ferric titanate [Cmc2₁] (uniaxially strained by -3% along [100]) was studied in PET-OMat-S (machine-learned potential), where its volume equals 11.7 A^3/atom. Experimentally, unstrained Fe2TiO5 (C2/c) has a volume of 10.43 Å³/atom (diffraction).